Simulation summary

[PET-MAD-S 1.6+D3(BJ) (machine-learned potential)] Hg4Mg3Se2Te5 (space group R3m): ΔEf = -0.6 eV atom⁻¹
[r2SCAN] beta-manganese monoboride, (100) plane strained biaxially by +2%: DOS within ~0.2 eV of EF = 0.213 states/eV per atom, spin polarization ratio near the Fermi energy = -18.89 %, max. atomic spin moment ms = 2.238 μB, strain energy = 11.08 meV/atom, direction-averaged in-plane stress σip (positive for tension) = 10.38 GPa
[r2SCANh] In2SnTeO8 (space group Cmmm), at 4 GPa: V/N = 12 A^3/atom
[rVV10] Hf4Si2AsPTe4 (space group I-42m): V/N = 23 A^3/atom
[r2SCAN] RbHgScF6 (space group P312): lowest zone-center optical phonon frequency (negative if imaginary) = 41.09 cm⁻¹
[PBEsol] CoAlGe (space group P4/nmm), +1% biaxial strain in the (110) plane: net magnetic moment μ = 0.1 Bohr magnetons per atom
[PET-OMAD-S (machine-learned potential)] HfGeSe (space group P4/nmm) (remark: without LO-TO splitting): top zone-centre optical mode = 212 cm⁻¹
[DD-RSH-CAM] Ga2AlAs3 (space group I-4m2), (001) in-plane biaxial strain of +2%, no out-of-plane cell relaxation: calculated lowest direct band-gap energy E_dir = 1.258 eV
[r2SCAN+D3(BJ)-ATM] BaHgO2 (space group P6_3/mmc): lowest zone-center optical phonon frequency (negative if imaginary) = 16.09 cm⁻¹, relative permittivity εr (electronic contribution, averaged over directions) = 3.448, directionally averaged long-wavelength refractive index = 1.857, ne − no = 0.271
[r2SCAN+SOC] Mg2LaY3 (space group P4/mmm): DOS within ~0.4 eV of EF = 1.173 states/eV per atom, mixing enthalpy with respect to P4/mmm MgLa2 and P4/mmm MgY2 = 0.248 meV/atom
[MACE-MPA-0 (machine-learned potential)] Ga5Al3N7P (space group P3m1): compression modulus = 137 GPa
[PBEsol] TlInPd2F6 (space group Fm-3m): V/N = 15 A^3/atom
[PBEsol] In3Ga2AlAs6 (space group P-4m2): ΔEf = -0.3 eV atom⁻¹
[PBEsol] Ta6CSb (space group R-3): compression modulus = 208 GPa
[r2SCAN] Sc2PBi (space group P6_3/mmc), (11-20) in-plane biaxial strain of +1.5%, no out-of-plane cell relaxation: DOS within ~0.2 eV of EF = 0.446 states/eV per atom, strain energy = 5.961 meV/atom, direction-averaged in-plane stress σip (positive for tension) = 2.690 GPa
[PET-OMat-S (machine-learned potential)] Ta2WVC4 (space group Amm2): ΔEf = -0.2 eV atom⁻¹
[r2SCAN+SOC] Pd5AuCu2 (space group I4/mmm): ΔEf = -0.1 eV atom⁻¹
[PBEsol] Ca2Ag3Ga (space group Cm): V/N = 22 A^3/atom
[PET-OMat-S (machine-learned potential)] Ga4As2BiP (space group I-4), (110) in-plane biaxial strain of +1.6%, no out-of-plane cell relaxation: strain energy = 5.280 meV/atom, direction-averaged in-plane stress σip (positive for tension) = 1.999 GPa
[PET-MAD-S 1.6 (machine-learned potential)] RaAuSF (space group P4/nmm): V/N = 23 A^3/atom
[HSE06] lanthanum lutetium oxide (LaLuO3) (space group Pnma), (001) plane strained biaxially by +1%: calculated Eg = 6.3 eV [experimental value: LaLuO3 (Pnma): optical gap 5.6 eV (at an unstated temperature, on a single crystal)]
[PBEsol+D3(BJ)] Sr3S2Te (space group P-3m1): lowest zone-center optical phonon frequency (negative if imaginary) = 83.25 cm⁻¹
[LDA] MgIn2GeN4 (space group I-42m), (100) plane strained biaxially by -1.5%: V/N = 13 A^3/atom
[rev-vdW-DF2] gallium telluride (GaTe) (space group Fmm2): calculated Eg = 0.0 eV [experimental value: GaTe (layered, C2/m): band gap 1.66 eV (300 K)]
[r2SCAN] SrO2 (space group Cmcm): lowest zone-center optical phonon frequency (negative if imaginary) = 94.01 cm⁻¹
[PBEsol] wurtzite AlSb (space group P63mc), -0.75% biaxial strain in the (0001) plane: lowest zone-center optical phonon frequency (negative if imaginary) = 43.69 cm⁻¹, Tr(κL)/3 at 300 K = 31.56 W/mK, lattice thermal conductivity κ⊥ (normal to c) at 300 K = 31.16 W/mK, lattice contribution to the c-axis thermal conductivity at 300 K = 32.37 W/mK, directionally averaged lattice thermal conductivity at 300 K without isotope scattering = 32.15 W/mK [experimental value: unstrained AlSb (zincblende, F-43m): thermal conductivity 0.56 W/(cm K) (300 K), thermal conductivity 57 W/(m K) (298 K)]
[revTPSS] Heusler MnCo2Ti, keeping the MnCo2Sn lattice (remark: doubtful): net magnetic moment μ = 1.3 Bohr magnetons per atom
[HISS+SOC] Ta3Nb4 (space group I4/mmm), (001) in-plane biaxial strain of -2.4%, no out-of-plane cell relaxation: calculated Eg = 0.0 eV
[r2SCAN] BaPdZnAl (space group R3m): V/N = 25 A^3/atom
[RS-DDH] LT-TiPtGe, (001) plane strained biaxially by -1.6%: calculated Eg = 1.2 eV
[PBEsol] LaRhNiZn (space group R3m): compression modulus = 73 GPa
[HSE06] NaGaTe2 (space group P-4m2): ΔEf = -0.7 eV atom⁻¹